First-principles data

crystal & symmetry & system & functional & remark & result & measured \\
\hline
CaSrC2O6 & No. 26 & +1.5% biaxial strain in the (001) plane & DFT-r2SCAN & doubtful & harmonic average of the effective mass of holes over crystal directions 3.806 m_0 & - \\
demicheleite-(Cl) (BiSCl) & - & -4.5% strain along [010], no Poisson relaxation & r2SCAN+rVV10 & - & harmonic average of the effective mass of holes over crystal directions 0.613 m_0 & - \\
In$_2$Sr & #194 & under uniaxial strain of -2% in the [1$\bar{1}$00] direction & DFT-PBE & - & density of states within about 0.2 eV of the Fermi energy 0.167 states/eV per atom; E$_{strained}$ − E$_{unstrained}$ 2.382 meV per atom; σ (uniaxial, tension positive) -1.238 GPa & - \\
Zn$_2$HgPAs & #99 & - & DFT-PBE & - & E$_f$ 0.09 eV per atom & - \\
PtPdSTe & R3m & - & DFT (LDA) & - & calculated band gap E$_g$ 0.00 eV & - \\
HgMnBa$_2$S$_4$ & #123 & antiferromagnetic order between adjacent (110) planes & DFT-PBE & - & density ρ 4.494 g/cm^3; average nearest-neighbor distance 2.571 Å & - \\
wurtzite CdTe & #186 & - & PBE+D3(BJ) & - & bulk modulus K 40 GPa & CdTe (F-43m): bulk modulus 42.4 GPa \\
CaF2-type CoSi$_2$ & - & (110) plane strained biaxially by +0.8% & GFN1-xTB (tight binding) & - & volume 13.8 A^3/atom & unstrained CoSi2 (Fm-3m): volume 12.87 Å³/atom (diffraction) \\
ScGdO$_3$ & #62 & under uniaxial strain of +0.8% in the [010] direction & DFT-PBEsol & - & total magnetic moment per atom 1.40 μ_B/atom & - \\
GeSi$_4$ & #166 & - & DFT-PBEsol & - & c$_{33}$ 184.5 GPa; c$_{44}$ 54.08 GPa & - \\
IrRu$_2$NbO$_8$ & #44 & at 2.5 GPa & DFT-r2SCAN & - & lattice parameter along the a axis 6.433 Å; b lattice parameter 6.551 Å; unit-cell parameter c 6.138 Å; density ρ 7.900 g/cm^3; average nearest-neighbor distance 1.963 Å; minimum first-shell coordination distance d$_{min}$ of Ir 1.971 Å & - \\
Sn$_3$Ge$_3$N$_8$ & #5 & under uniaxial strain of -0.5% in the [100] direction & GLLB-SC & - & calculated band gap E$_g$ 1.70 eV & - \\